First-principles data

* Ag2AuSn (Pmmn): GGA-PBEsol V/N 18.3 Å3/atom
* LiInNCl (R3m): optB88-vdW V/N 16.3 Å3/atom
* B2 IrAl, P = 4 GPa: GGA-PBE V/N 13.5 Å3/atom
* Sn4SSeTe2 (Pm): LDA V/N 27.9 Å3/atom
* In2GaAlSe6 (P-6m2): GGA-PBEsol V/N 24.3 Å3/atom
* Pt (platinum) (Fm-3m): GFN1-xTB (tight binding) V/N 17.3 Å3/atom; vs experimental value: volume = 15.09 Å³/atom (diffraction)
* SiGe (P-3m1), -2.4% isotropic strain within the (0001) plane: PET-OMat-S (machine-learned potential) V/N 21.1 Å3/atom
* Nb3ReS4Se4 (P3m1): rev-vdW-DF2 V/N 20.6 Å3/atom
* Si5Ge4Sn (R3m), +1.6% biaxial strain in the (0001) plane: PET-OMAD-S (machine-learned potential) V/N 22.9 Å3/atom
* tetragonal barium metatitanate (P4mm): PW91 V/N 13.3 Å3/atom; vs experimental value: volume = 12.81 Å³/atom (298 K, diffraction)
* GeBiGa3Te7 (P3m1): r²SCAN+rVV10 V/N 28.7 Å3/atom
* Y3Ti3Al2C2 (P4mm): PET-MAD-S 1.6 (machine-learned potential) V/N 18.9 Å3/atom
* Ga2AlAs2Sb (Imm2), +0.75% uniaxial strain along [100]: GGA-PBEsol V/N 25.0 Å3/atom
* NiAuIn2 (P2/m), -0.75% isotropic strain within the (100) plane: PET-OMat-S (machine-learned potential) V/N 20.2 Å3/atom
* BaO (P4/nmm): r²SCAN+rVV10 V/N 19.7 Å3/atom
* Hf3ZrO8 (Amm2): GGA-PBEsol V/N 10.9 Å3/atom
* PtNiCo3 (P3m1): EAM (force field) V/N 12.7 Å3/atom
* delta-MoN (P63mc): PBE+D3(BJ) V/N 9.9 Å3/atom; vs experimental value: volume = 10.01 Å³/atom (diffraction)
* RhSn (P63/mmc): AM05 V/N 18.6 Å3/atom; vs experimental value: RhSn (P213): volume = 16.90 Å³/atom (diffraction)
* CuZr (Cm): GGA-PBEsol V/N 16.9 Å3/atom
* L12 Pd3Fe (Pm-3m), +1.2% biaxial strain in the (001) plane: PET-OMat-S (machine-learned potential) V/N 14.8 Å3/atom
* TaNb2P3 (Fdd2): BLYP V/N 16.8 Å3/atom
* HfZr2MoO8 (P-4m2): GGA-PBE V/N 11.0 Å3/atom
* Na2PtH6 (Fm-3m), +3% isotropic strain within the (001) plane: PET-OMat-S+D3(BJ) (machine-learned potential) V/N 10.4 Å3/atom
* Zn3V2O8 (Cmce): PBE+U V/N 11.7 Å3/atom
* Y2PF3 (Cmmm), at 4 GPa: PET-MAD-S 1.6 (machine-learned potential) V/N 22.6 Å3/atom
* Fe3Pt2 (P4/mmm), spins ferromagnetic: GGA-PBEsol V/N 13.0 Å3/atom
* CaHgGeSe3 (P-6): MACE-MPA-0 (machine-learned potential) V/N 32.9 Å3/atom
* Cu2S (dicopper sulfide) (Pn-3m): revPBE V/N 20.7 Å3/atom; vs experimental value: Cu2S (P43212): volume = 15.02 Å³/atom (diffraction)
* ZrNbN2 (P4/mmm), +2% [001] uniaxial strain: rev-vdW-DF2 V/N 11.5 Å3/atom
* SrAl2ZrO6 (P4/mmm): rigid-ion Morse (force field) V/N 10.2 Å3/atom
* In6S2Se3Te4 (Cm): PBE+D3(BJ) V/N 29.0 Å3/atom